Simulation summary

1. hexagonal germanium dioxide: DFT-PBE cell volume per atom 14.4 A^3/atom; vs expt.: volume 13.53 Å³/atom (diffraction)
2. monoclinic In₃GaN₄ in P2/m: GFN1-xTB (tight binding) cell volume per atom 13.4 A^3/atom
3. rhombohedral AlB₅N₆ in R32, -0.8% uniaxial strain along [11-20]: GFN1-xTB (tight binding) (remark: doubtful: it relaxed to a cell whose proportions differ from the given one's by over 8%) cell volume per atom 10.4 A^3/atom
4. delafossite CuRhO2 in R-3m, +0.8% uniaxial strain along [1-100]: DFT-r2SCAN cell volume per atom 11.8 A^3/atom; vs expt.: unstrained CuRhO2 (R-3m): volume 11.71 Å³/atom (diffraction)